How well do first-principles methods describe NS2 (P42nm)?

Lattice constant c: calculated: r2SCAN+D3(BJ) 3.748 Å | lab: 3.836 Å (single crystal, single-crystal X-ray diffraction)
Lattice constant a: calculated: r2SCAN+D3(BJ) 11.14 Å | lab: 11.25 Å (single crystal, 278 K, X-ray diffraction)